Compound	Space group	System	observed	Method	Remark	Result
CaAl2O4	#11	-	CaAl2O4 (P21/c): volume = 12.73 Å³/atom (diffraction)	r2SCAN+D3(BJ)	-	average volume per atom 10 Å^3/atom
Mg4Al	#71	-	-	GGA-PBEsol	-	Debye temperature Θ_D from the average sound velocity 425.9 K
orthorhombic WP	-	biaxially strained by +4.5% in the (001) plane, cell otherwise fixed	-	GGA-PBEsol	-	density of states within about 0.2 eV of the Fermi energy 0.500 states/eV per atom; strain energy 77.49 meV/atom; average of the two in-plane principal stresses (tension taken as positive) 17.21 GPa
half-Heusler HfPtGe	-	-	-	PET-OMAD-S (machine-learned potential)	without LO-TO splitting	ω_max(Γ) 181 cm⁻¹
hexagonal Na3P	-	-	-	GGA-PBEsol	-	hole conductivity effective mass (directional harmonic mean) 0.227 m_e; polycrystalline shear modulus in the Voigt-Reuss-Hill approximation 15.32 GPa; isotropic Young's modulus in the Voigt–Reuss–Hill (VRH) scheme 38.41 GPa; C11 51.24 GPa; C12 20.95 GPa
CaHfPt2Sn	#119	-	-	HISS	-	average volume per atom 22 Å^3/atom
ZrAl	#123	-	-	WC	-	density of states within about 0.2 eV of the Fermi energy 0.762 states/eV per atom; Fermi-surface average of v_F 4.836 10⁵ m/s; Drude plasma energy ħω_p averaged over directions 5.309 eV; Drude plasma frequency for light polarized in the basal plane 5.637 eV; c-axis unscreened plasma energy 4.585 eV; direction-averaged resistivity scaling figure of merit (ρ_0λ) 9.561 10⁻¹⁶ Ω m²
GaAl2P3	#71	-	-	GGA-PBEsol	without LO-TO splitting	ω_max(Γ) 311 cm⁻¹
AlB3P2As2	#35	-	-	PET-OMat-S (machine-learned potential)	-	Debye temperature Θ_D from the average sound velocity 629.9 K
trigonal Se	-	+1.5% [1-100] uniaxial strain	-	HSE06+D3	-	minimum optical phonon frequency ω_min at the Γ point (imaginary modes negative) 85.03 cm⁻¹
Li2LaAlO4	#121	-	-	r²SCAN	-	minimum optical phonon frequency ω_min at the Γ point (imaginary modes negative) 179.1 cm⁻¹; average ε_∞ 3.538; directionally averaged long-wavelength refractive index 1.881; birefringence n_∥ − n_⊥ relative to the optic axis 0.037
KPbIrH6	#156	-	-	PET-OMat-S (machine-learned potential)	doubtful: it relaxed to a cell whose proportions differ from the given one's by over 8%	minimum optical phonon frequency ω_min at the Γ point (imaginary modes negative) 75.15 cm⁻¹
CoAgSn4	P4/mmm	-	-	PET-OMat-S (machine-learned potential)	-	compression modulus 53 GPa
Cs5AuO2Te	#123	-	-	GGA-PBEsol	-	E_f -1.1 eV per atom
Ta2Si3Ge5	#160	-	-	SCAN+rVV10	doubtful: it includes the strain energy of another functional's geometry	E_f 0.5 eV per atom
InSb-I	-	-	band gap = 0.17 eV (sphalerite, 300 K, direct)	HISS	-	computed direct band gap 0.754 eV
Ba5In	#123	(100) plane strained biaxially by -1.2%	-	GGA-PBEsol	without LO-TO splitting	ω_max(Γ) 88 cm⁻¹
Ca2Os2Ge2C	C2/m	+2.4% shear strain between [010] and [001]	-	GGA-PBEsol	-	density of states within about 0.2 eV of the Fermi energy 0.346 states/eV per atom; strain energy 1.794 meV/atom; σ_shear 1.348 GPa
Zr5Sn	Cmmm	-	-	SOGGA11	doubtful: the average over energy may be far from the value at the Fermi level itself, and can even change the other way	density of states within about 0.2 eV of the Fermi energy 1.098 states/eV per atom
B19 WIr	#51	(001) plane strained biaxially by +1.6%	-	LDA	-	density of states within about 0.2 eV of the Fermi energy 0.600 states/eV per atom; Fermi-surface average of v_F 5.978 10⁵ m/s; strain energy 16.83 meV/atom; average of the two in-plane principal stresses (tension taken as positive) 11.62 GPa
CrB-type YSi	-	-4.5% axial strain along [010] at fixed cross-section	-	r²SCAN	-	mean nearest-neighbour (NN) spacing 2.663 Å; shortest Y–X distance (X in the first shell) 2.863 Å; first-shell Y bond distance (max.) 3.058 Å
RbSr2Ca3	P4/mmm	on the lattice of BaSr2Ca3	-	GGA-PBEsol	doubtful	Drude plasma energy ħω_p averaged over directions 2.440 eV; Drude plasma frequency for light polarized in the basal plane 2.541 eV; (ρλ)_ab 29.18 10⁻¹⁶ Ω m²
TiMoPt2Al4	#47	-	-	GGA-PBEsol	without LO-TO splitting	ω_max(Γ) 398 cm⁻¹
CuSnSb	#156	-	-	SCAN+rVV10	doubtful: it includes the strain energy of another functional's geometry	E_f 0.1 eV per atom